Simulation summary

r²SCAN run on hafnium (Hf) [No. 191] finished: cell volume per atom = 22.1 Å3/atom [experiment: Hf (P63/mmc): volume = 22.35 Å³/atom (diffraction)]